DFT results

crystal, space group, lab value, functional, cell volume per atom [Å³ per atom]
moganite (SiO2), -, "volume 12.67 Å³/atom (298 K, diffraction)", r2SCAN meta-GGA, 12.7
Pd3 Ti1, "I4/mmm, No. 139", Pd3 Ti1 (Pm-3m): volume 13.94 Å³/atom (diffraction), r2SCAN+SOC, 14.8
Cr3 Hf2 Mn1, "R-3m, No. 166", -, r2SCAN+rVV10, 14.3
Ag1 Cu1 Zr1, "P4/nmm, No. 129", -, DFT-LDA, 16.3
C3 Ge5, "R3m, No. 160", -, r2SCAN meta-GGA, 15.4
O12 P1 Y6, "R-3, No. 148", -, HSE12s, 12.7
Ga2 La1 Pt2 Sr1, "P-3m1, No. 164", -, r2SCAN+SOC, 23.5
MgCdZn2Se4, R3m, -, r2SCAN meta-GGA, 25.1